Computed values

GGA-PBEsol predicts that Sn4SrSe5 (Immm) has a Hill-averaged shear modulus G_H of 25.35 GPa, a polycrystalline Young's modulus (Hill) of 65.60 GPa, an isotropic Poisson ratio (VRH) of 0.294, a longitudinal acoustic velocity (polycrystalline average) of 3.856 km/s, a v_t (polycrystal) of 2.082 km/s and a Debye temperature (elastic) of 230.1 K.
r²SCAN predicts that V3Cr (P4/mmm) (on the lattice of Ta3Cr) (remark: doubtful) has a lowest optical phonon frequency at Γ (imaginary shown as negative) of 142.8 1/cm.
PET-OMAD-S+D3(BJ) (machine-learned potential) predicts that TlSiS3 (P-31m) ((0001) in-plane biaxial strain of +0.5%) has a lowest optical phonon frequency at Γ (imaginary shown as negative) of 21.58 1/cm.
r²SCAN gives Ag2SiS3 (Cc) (at 8 GPa) a lowest optical phonon frequency at Γ (imaginary shown as negative) of 36.49 1/cm, a ⟨ε_∞⟩ of 7.193 and a zero-frequency electronic refractive index (directional average) of 2.682.
PET-OMAD-S (machine-learned potential) predicts that AlGa2In3Sb6 (C222) has a lowest optical phonon frequency at Γ (imaginary shown as negative) of 44.43 1/cm, a mean phonon thermal conductivity κ_ph at a temperature of 300 K of 9.118 W m-1 K-1 and a direction-averaged lattice contribution to the thermal conductivity at 300 K with every element isotopically pure of 9.169 W m-1 K-1.
GGA-PBEsol gives Bi2N (I41/amd) a V/N of 20.9 A^3/atom.
PET-OMat-S+D3(BJ) (machine-learned potential) gives CsAgHgSe2 (I-4m2) (remark: without LO-TO splitting) a maximum zone-center phonon frequency (no LO-TO splitting) of 151 1/cm.
r²SCAN gives chalcopyrite-type ZnSiP2 ((100) in-plane biaxial strain of +1%) a V/N of 19.1 A^3/atom.
r²SCAN predicts that Tl2VF4 (I4/mmm) (ε_biax = +2.4% in the (001) plane, all other strains zero) (remark: without LO-TO splitting) has a maximum zone-center phonon frequency (no LO-TO splitting) of 390 1/cm.
r²SCAN predicts that RhLuF6 (R-3) (remark: doubtful: two programs disagree under PBEsol) has a V/N of 14.3 A^3/atom.
GGA-PBEsol gives Y2ScCu3 (P4/mmm) (remark: without LO-TO splitting) a maximum zone-center phonon frequency (no LO-TO splitting) of 219 1/cm.
GGA-PBEsol gives AuCo2Fe2Ti (Imm2) (ε_biax = +2% in the (001) plane, all other strains zero) (remark: doubtful) a lowest optical phonon frequency at Γ (imaginary shown as negative) of 117.8 1/cm.
HSE gives RhYC2 (Amm2) (-2% uniaxial strain parallel to [010]) a theoretical electronic band gap of 0.00 eV.
HSE gives PbCs2I4 (C2/m) a D_calc of 4.668 g/cc, a mean NN distance of 3.443 Å, a lattice parameter along the a axis of 15.26 Å, a b of 4.922 Å, a lattice parameter c of 10.30 Å and a β angle of the conventional unit cell of 115.6 deg.
MGGAC gives orthorhombic RuB2 a theoretical electronic band gap of 0.00 eV. Measurements on it find a band gap of 0 eV (orthorhombic layered, puckered boron honeycomb, metallic, no gap).
GGA-PBEsol gives Sr2Ca2SbBiO (I4mm) (+1% uniaxial strain along [001]) (remark: doubtful) a static dielectric constant of 22.4.
optB88-vdW predicts that BaNb2O6 (C2/m) (-2.4% uniaxial strain along [001]) has a strain energy of 4.131 meV per atom and an axial stress under uniaxial loading (tensile positive) of -3.593 GPa.
DFT-LDA gives Ba2CuAuO4 (P4/mmm) (-1% biaxial strain in the (100) plane) a near-Fermi-level density of states (DOS, window half-width ≈ 0.2 eV) of 0.731 states/eV per atom and a maximum site-projected spin moment of 0.001 Bohr magnetons.
HSE12+SOC gives MoIr5Al4 (P4/mmm) a near-Fermi-level density of states (DOS, window half-width ≈ 0.2 eV) of 0.108 states/eV per atom.
HSE predicts that IrBa2H5 (I4mm) (same cell size and shape as Sr2IrH5) has a theoretical electronic band gap of 0.79 eV.
HSE gives ordered AlP0.5As0.5 (P3m1) a theoretical minimum direct energy gap of 2.747 eV.
r²SCAN gives Al2ZnSe4 (P-42m) a theoretical minimum direct energy gap of 2.683 eV. Measurements on Al2ZnSe4 (I-4) find a band gap of 3.5 eV (single crystal, 298 K).
BEEF-vdW predicts that ZnCuLaMg (Imm2) has a near-Fermi-level density of states (DOS, window half-width ≈ 0.4 eV) of 0.605 states/eV per atom.
vdW-DF predicts that AlKSi (P63/mmc) has a V/N of 29.6 A^3/atom.
LAK predicts that bcc Ta ([110]–[001] shear strain: +2.25%) has a near-Fermi-level density of states (DOS, window half-width ≈ 0.2 eV) of 1.278 states/eV per atom, a mean Fermi speed of 5.771 10⁵ m/s, an isotropically averaged Drude plasma energy of 8.066 eV, a (ρλ)_avg over directions of 4.825 10⁻¹⁶ Ω m², a strain energy of 2.640 meV per atom and a shear stress τ of 1.959 GPa. In the lab, unstrained Ta (Im-3m) shows a plasma energy of 7.2 eV (295 K, Drude fit).
r²SCAN gives cubic BAs (F-43m) (+1% uniaxial strain along [001]) a V/N of 13.8 A^3/atom. Experiment gives unstrained BAs (F-43m) a volume of 13.63 Å³/atom (diffraction).
MACE-MPA-0 (machine-learned potential) predicts that AgAu2In2 (P-3m1) has a lowest optical phonon frequency at Γ (imaginary shown as negative) of 40.44 1/cm.
HISS predicts that PbMnY (P63/mmc) (same cell size and shape as ScMnPb) has a theoretical electronic band gap of 0.00 eV.
N12 gives In4As3Sb (R3m) (remark: without LO-TO splitting) a maximum zone-center phonon frequency (no LO-TO splitting) of 213 1/cm.
r2SCAN0 gives ZnS2C2O6F6 (R-3) a theoretical electronic band gap of 9.34 eV.
GGA-PBEsol gives Ti2CoAl (F-43m) a near-Fermi-level density of states (DOS, window half-width ≈ 0.2 eV) of 1.019 states/eV per atom, a mean Fermi speed of 1.448 10⁵ m/s, a spin polarisation near the Fermi level of 98.90 % and a maximum site-projected spin moment of 1.173 Bohr magnetons.
GGA-PBEsol predicts that Sr2Fe2OS2H2 (I4/mmm) (on the lattice of Sr2Fe2OS2F2) (remark: without LO-TO splitting) has a maximum zone-center phonon frequency (no LO-TO splitting) of 916 1/cm.